compound, space group, system, method, result, experiment
LaCoAl, C2/m, "(001) surface, no spin", r2SCAN, surface energy 0.80 J/m2, -
cubic FeCo₄Al₃, Im-3m, elements: metals, r2SCAN, energy of the cheapest swap of two unlike atoms 0.07 eV, -
Ge7S3, P-3, (0001) surface, r2SCAN, surface energy 0.50 J/m2, -
GdAl23Si6O48, Pm, -, r2SCAN, formation energy -3.19 eV/atom, -
orthorhombic OsIr₂, Immm, (051) surface plane, r2SCAN+rVV10, surface energy 3.48 J/m2, -
Ba7LaMnNb15O48, P1, -, r2SCAN, volume 13.9 Å³/atom, -
rhombohedral Ta₆Au₂C₃, R-3m, -, r2SCAN, density 15.73 g/cm³; energy above competing phases 6 meV/atom; cohesive energy 7.56 eV/atom; states at Fermi level 0.27 per eV per atom, -
orthorhombic Na₂AgAs, Cmcm, -, r2SCAN+rVV10, volume 22.3 Å³/atom, Na2AgAs (C2221): volume 22.60 Å³/atom (diffraction)
monoclinic Pt₃(NH₃)₂(As₂)₃, P2₁/c, -, rev-vdW-DF2, calculated least direct gap 0.67 eV, -
orthorhombic InS, Pnnm, -, DD-RSH-CAM with spin-orbit coupling, calculated band gap 2.00 eV, "band gap 1.9 eV (single crystal, 300 K, optical measurements)"
KSiB5, P4mm, -, r2SCAN+rVV10, density 2.32 g/cm³; energy above competing phases -18 meV/atom; cohesive energy 5.41 eV/atom, -
YCuZr2O6, R-3m, -, r2SCAN, density 5.53 g/cm³; energy above competing phases 98 meV/atom; cohesive energy 6.85 eV/atom, -